Simulation summary

When Sn₂Hf₂C [P-3m1] is calculated with r2SCAN, the volume per atom is 20.6 Å³ per atom. When Al₃CsSb₂Te₂ [P4₂/mmc] is calculated with r2SCAN+rVV10, the volume per atom is 32.8 Å³ per atom. We ran HSE06 on NaGaTe2 [I4/mcm] and found that its volume per atom is 29.0 Å³ per atom. When TiAs [P6₃/mmc] is calculated with LAK, the volume per atom is 17.7 Å³ per atom. We ran r2SCAN on MoTa₆N₇ [P-62m] and found that its volume per atom is 11.3 Å³ per atom. We ran r2SCAN+U on Ni2TiSi2O8 [P-1] and found that its volume per atom is 10.7 Å³ per atom. When CsTa2WTeSe3S2 [Amm2] is calculated with r2SCAN, the volume per atom is 28.2 Å³ per atom. When Ti₅Mn₂Mg₃N₁₀ [P-1] is calculated with r2SCAN, the volume per atom is 9.9 Å³ per atom. We ran r2SCAN on Ir₇Ta [P-3m1] (no spin) and found that its volume per atom is 14.5 Å³ per atom. We ran r2SCAN on TiZnCa₂O₅ [Ima2] and found that its volume per atom is 12.4 Å³ per atom. We ran r2SCAN on RuLa₅Ge₃ [P6₃/mcm] and found that its volume per atom is 28.6 Å³ per atom. When WBSe₃ [R3m] is calculated with HSEsol, the volume per atom is 19.0 Å³ per atom. When Au₂Os₂Hf₃ [I4/mmm] is calculated with r2SCAN, the volume per atom is 17.6 Å³ per atom. When TlCu7Pd24S14 [Cm] is calculated with r2SCAN, the volume per atom is 15.6 Å³ per atom. When Au₅La₂Ge₃ [Ibam] is calculated with r2SCAN, the volume per atom is 21.3 Å³ per atom. We ran r2SCAN on V₈S₇ [Pm] and found that its volume per atom is 16.1 Å³ per atom. We ran r2SCAN+rVV10 on SbTe₂F₆ [P-1] and found that its volume per atom is 18.5 Å³ per atom. Experiment gives it a volume of 19.62 Å³/atom (diffraction). When VCrO₄ [Imma] is calculated with r2SCAN+U, the volume per atom is 10.1 Å³ per atom. Experiment gives VCrO4 (Cmcm) a volume of 11.38 Å³/atom (diffraction). We ran r2SCAN+rVV10 on Bi₅Cs₃O₉ [P31m] and found that its volume per atom is 28.9 Å³ per atom. We ran r2SCAN+rVV10 on CaPr2Sc2O7 [Cmc21] and found that its volume per atom is 13.7 Å³ per atom. When Tl2GeO3 [C2/c] is calculated with HSE06, the volume per atom is 20.6 Å³ per atom. We ran HSEsol on TiInTl₃GeO₁₀ [P2₁/m] and found that its volume per atom is 11.9 Å³ per atom. We ran r2SCAN on Ga₂IrHf₆ [Cmcm] and found that its volume per atom is 19.9 Å³ per atom. We ran PBEsol on Ta3Re [Immm] and found that its volume per atom is 16.7 Å³ per atom. When HfAc₂S₅ [Pnma] is calculated with r2SCAN, the volume per atom is 23.5 Å³ per atom. When ScHfO3(OH) [P21/c] is calculated with r2SCAN, the volume per atom is 10.1 Å³ per atom. When ThNd₂As₃ [Immm] is calculated with r2SCAN+rVV10, the volume per atom is 27.0 Å³ per atom. When CuRb [Fm-3m] (no spin) is calculated with r2SCAN, the volume per atom is 43.4 Å³ per atom. We ran r2SCAN on Zr₅BSb₃ [P6₃/mcm] and found that its volume per atom is 20.1 Å³ per atom. We ran r2SCAN on K₃PO₄ [Pnma] and found that its volume per atom is 16.0 Å³ per atom. When Hf₂NaB₅ [R-3m] is calculated with r2SCAN, the volume per atom is 11.4 Å³ per atom. We ran PBEsol on Hg3Pd2Ir3Te6 [Cmcm] and found that its volume per atom is 23.5 Å³ per atom.